Calculated properties

| Formula | Space group | System | expt. | Method | Remark | Result |
|---|---|---|---|---|---|---|
| LaCu2P2 (lanthanum copper phosphide) | P-3m1 | - | - | HSE06 hybrid DFT | - | density of states within about 0.2 eV of the Fermi level 0.468 states/eV per atom |
| Ba2Al3GaO8 | P1 | - | - | HSE06 hybrid DFT | - | bulk modulus 85 GPa |
| BaAg2Te2 (barium silver telluride) | I4/mmm | - | - | PET-OMat-S+D3(BJ) (machine-learned potential) | - | formation energy -0.73 eV/atom |
| Hg7Se2Te5 | R3m | - | - | PET-MAD-S 1.6 (machine-learned potential) | - | formation energy -0.22 eV/atom |
| Al4AsSb3 | P3m1 | - | - | r2SCAN+D3(BJ) | - | mean electron effective mass 0.15 m_e |
| MgCuZn2 | I4/mmm | - | - | DFT-LDA | - | theoretical band gap 0.00 eV |
| MgScIrSn | F-43m | - | - | DFT (PBEsol) | - | bulk modulus 129 GPa |
| Pt-Au compound PtAu | P4/nmm | - | Au0.5Pt0.5 (alloy): resistivity 43.5 μΩ cm (quenched single-phase solid solution, approximate maximum near 50% Au) | r2SCAN meta-GGA | - | resistivity from phonons at 300 K (in the basal plane) 9.417 μΩ cm; resistivity from phonons at 300 K (along c) 12.00 μΩ cm; electron-phonon coupling constant λ 0.446; electrons' mean free path at 300 K 11.99 nm |
| Ag4CaBi2 | R-3m | - | - | vdW-DF-cx | doubtful: it includes the strain energy of another functional's geometry | formation energy -0.18 eV/atom |
| Ca-Y-Zn compound CaYZn2 | Fm-3m | - | - | HSE06 hybrid DFT | - | density of states within about 0.2 eV of the Fermi level 0.503 states/eV per atom; mean Fermi velocity 6.600 10⁵ m/s |
| BaMn2P2 | P-3m1 | - | BaMn2P2 (I4/mmm): volume 21.29 Å³/atom (diffraction) | HSE06 hybrid DFT | doubtful: it relaxed to a cell whose proportions differ from the given one's by over 8% | volume 24.3 Å³/atom |
| Ba2Ag | R-3m | - | - | PET-OMAD-S (machine-learned potential) | without LO-TO splitting | highest zone-center phonon frequency 91 cm-1 |
| L21 TiNi2Sn | - | - | formation enthalpy -187 kJ/mol, or -0.485 eV/atom (298 K, direct reaction calorimetry) | DFT-LDA | - | formation energy -0.51 eV/atom |
| BaSrLaRuO6 | R3 | +3% uniaxial strain along [11-20] | - | DFT (PBEsol) | not the ground state | largest spin moment on one atom 1.668 μB; energy relative to the unstrained cell 4.700 meV/atom; uniaxial stress, positive in tension 3.566 GPa |
| Zr-W compound Zr5W | C2/m | - | - | DFT (PBEsol) | - | volume 20.9 Å³/atom |
| In3Ga2P2Sb3 | C2 | -0.8% biaxial strain in the (010) plane | - | r2SCAN+D3(BJ) | - | energy relative to the unstrained cell 0.992 meV/atom; mean in-plane stress, positive in tension -0.712 GPa |
| GeSi2 | P-3m1 | under biaxial strain of +1.5% in the (0001) plane | - | GFN1-xTB (tight binding) | - | volume 23.3 Å³/atom |
| Rb2LiOCl | P4/mmm | - | - | PET-MAD-S 1.6 (machine-learned potential) | - | volume 23.8 Å³/atom |
| Pt2AgB (platinum silver boride) | P-3m1 | - | - | DFT (PBEsol) | - | volume 14.1 Å³/atom |
| Ta-V-Cr-Ru compound TaVCrRu | P4mm | - | - | r2SCAN meta-GGA | - | volume 14.0 Å³/atom |
| zinc-blende boron nitride | - | - | highest zone-centre phonon 1056 cm⁻¹ (zinc blende (cubic), Raman scattering) | PBEsol+D3 | without LO-TO splitting | highest zone-center phonon frequency 1087 cm-1 |
| Pb5S2Se3 | I4/mmm | - | - | r2SCAN meta-GGA | - | theoretical smallest direct gap 0.636 eV |
| Hf4SiC2P | P-6m2 | - | - | r2SCAN meta-GGA | - | resistivity from phonons at 300 K (in the basal plane) 27.49 μΩ cm; resistivity from phonons at 300 K (along c) 109.6 μΩ cm; electron-phonon coupling constant λ 0.396; electrons' mean free path at 300 K 6.017 nm |
| Cd3ZnS3Te | P3m1 | - | - | PET-OMat-S (machine-learned potential) | - | elastic constant C44 14.35 GPa; Poisson's ratio (Hill average) 0.352; longitudinal speed of sound in a polycrystal 3.783 km/s; transverse speed of sound in a polycrystal 1.809 km/s; elastic Debye temperature 202.1 K |
| Co2NiSi3P6 | C2 | at 8 GPa | - | BEEF-vdW | - | density of states within about 0.4 eV of the Fermi level 0.470 states/eV per atom |
| LaPtBiO6 | P312 | - | - | DFT (PBEsol) | - | mean electron effective mass 0.95 m_e |
| Ba-Mg-Pt-In compound BaMgPt2In | I-4m2 | lattice fixed to that of BaMgPt2Al | - | r2SCAN meta-GGA | - | resistivity times mean free path, ρλ (along c) 17.20 10⁻¹⁶ Ω m² |
| Na3AgTe (sodium silver telluride) | P63/m | - | - | HSE06 hybrid DFT | - | formation energy -0.52 eV/atom |
| PdNiGe (palladium nickel germanide) | P4/nmm | +1.5% axial strain in the [110] direction | - | PET-OMat-S (machine-learned potential) | - | energy relative to the unstrained cell 1.669 meV/atom; uniaxial stress, positive in tension 2.527 GPa |
| Ba4Mg2CuAuSn4 | Imm2 | - | - | SOGGA11 | - | formation energy -0.69 eV/atom |
| Al2Se5 (aluminum selenide) | I4/m | - | - | PET-MAD-S 1.6 (machine-learned potential) | - | lowest optical phonon at the zone centre (negative if imaginary) 101.0 cm⁻¹ |
| Hf-Pd compound Hf3Pd | P4/mmm | - | - | r2SCAN meta-GGA | - | resistivity times mean free path, ρλ (in the basal plane) 12.83 10⁻¹⁶ Ω m²; resistivity times mean free path, ρλ (along c) 12.37 10⁻¹⁶ Ω m² |